compound; space group; case; theory; volume [Å³/atom]; measured
SrAu2GeS2Se2; C2; -; HSE06; 26.7; -
cubic BaYAg4; F-43m, #216; -; r²SCAN-L; 24.0; -
rhombohedral TaZrW2C3; R3m, #160; -; GGA-PBEsol; 12.1; -
hexagonal WRh3; P63/mmc, #194; -; r²SCAN; 14.0; volume 14.00 Å³/atom (diffraction)
monoclinic XeC2O4F2; C2/m, #12; at 1.5 GPa; r²SCAN+D3(BJ); 14.8; -
Ir2Cu3Al3; P3m1; +0.5% biaxial strain in the (0001) plane; LDA; 13.9; -
monoclinic Ta4VFe; C2/m, #12; -; GGA-PBEsol; 15.5; -
rhombohedral La4Se3; R-3m, #166; -; SCAN+rVV10; 31.1; -